## Fe1 Mn4 Rh5 in P4/mmm, #123
r2SCAN results
DOS at E_F: 0.63 per eV per atom

## Ag1 Cd1 In1 S3 in Cm, #8
r²SCAN+SOC results
r2SCAN+SOC band gap: 0.60 eV

## Ag1 Ca1 Cu1 In1 in F-43m, #216
r2SCAN results
calculated bandgap: 0.00 eV

## brannerite-type MnV2O6
r²SCAN+U results
B/G: 1.71
longitudinal acoustic velocity: 5.82 km/s
v_t: 3.33 km/s
v_m: 3.70 km/s
Debye temperature θ_D: 491 K
minimum phonon thermal conductivity: 1.4 W/(m K)

## C17H8Br2F4O2 in P-1
r²SCAN+rVV10 results
enthalpy of formation: -0.30 eV/atom

## Cs2 F6 Na1 Pr1 in Fm-3m, #225
r2SCAN results
cell volume per atom: 19.6 Å^3/atom

## In1 Ir1 Rh1 Ti1 in I-4m2, #119
r2SCAN results
DOS(E_F) (with SOC): 0.28 per eV per atom

## Cs1 Fe1 O8 Se2 in P-3m1, #164
HSE06 results
calculated minimum direct energy gap: 3.63 eV

## Co2 La4 Ni1 in I-42d, #122
r2SCAN results
density ρ: 7.21 g/cc

## Ag3 In3 Sc2 in Pmmm, #47
r2SCAN results
unscreened Drude plasma energy: 5.03 eV
minimum unscreened plasma energy over polarizations: 4.42 eV
ħω of the lowest plasmon: 11.42 eV
LSPR quality factor −ε′/ε″ (λ = 633 nm): 0.31
absorptance averaged over the solar spectrum in the opaque limit: 36 %
VLT (10 nm film): 36 %

## F8 Sr1 Y2 in C2, #5
r2SCAN results
n(Y 4d) per atom summed over filled states: 0.9
mean energy of the filled yttrium 4d states measured from the valence band edge: -2.61 eV
n(F 2p) per atom summed over filled states: 5.6
mean energy of the filled fluorine 2p states measured from the valence band edge: -1.79 eV

## Ba1 Cs2 O7 Pa2 in I4/mmm, #139
r2SCAN results
enthalpy of formation: -3.30 eV/atom

## As8 Cu5 Y4 in Amm2, #38
r2SCAN results
cell volume per atom: 18.3 Å^3/atom

## FePd3 in Pmmn
r2SCAN results
normalized volume derivative of the magnetic moment, (V/M)(dM/dV): 0.14
bulk modulus B: 184 GPa
experiment: FePd3 (atomically ordered cubic (Cu3Au type), Pm-3m): bulk modulus = 188 GPa (single crystal, high-pressure single-crystal neutron diffraction)

## Ba1 O16 Ti8 in P-1, #2
r²SCAN+U results
energy separation to the next valence band of the same spin: 0.04 eV

## ordered Ta0.2Nb0.8Mo in P4/mmm, #123
r2SCAN results
ε_2 at 3 eV excluding the intraband (Drude) term: 21
ε_2 at 5 eV excluding the intraband (Drude) term: 20